crystal, space group, system, functional, volume per atom [Å3/atom], measured
GeO2 (germanium dioxide), "I4_1/amd, tetragonal", -, PET-OMat-S (machine-learned potential), 10.8, GeO2 (P42/mnm): volume 9.22 Å³/atom (diffraction)
Ga2Al4As3Sb3, "Cm, monoclinic", -, GGA-PBEsol, 25.8, -
bazirite (barium zirconium silicate), -, ε_biax = -3% in the (0001) plane, rigid-ion Morse (force field), 14.2, -
Pb2ZrNbO6, "P4/mmm, tetragonal", +3% uniaxial deformation along [110], SevenNet-l3i5 (machine-learned potential), 14.6, -